Simulation summary

Co7Pd3 in P3m1, -1% uniaxial strain along [1-100] by DFT (PBE) → average lateral strain 0.317 %
cubic ZrO2 in Fm-3m by GW (G₀W₀@LDA) → theoretical minimum direct band gap 5.356 eV; vs observed: ZrO2 (monoclinic, P21/c): smallest direct gap = 5.3 eV (electron energy loss spectroscopy)
delta3-MoN, +0.5% biaxial strain in the (0001) plane by DFT (PBE) → strain along the (0001) plane normal -0.302 %
Mg5S3Se2 in Cm by AM05 (remark: doubtful) → hole conductivity effective mass (directional harmonic mean) 0.964 m₀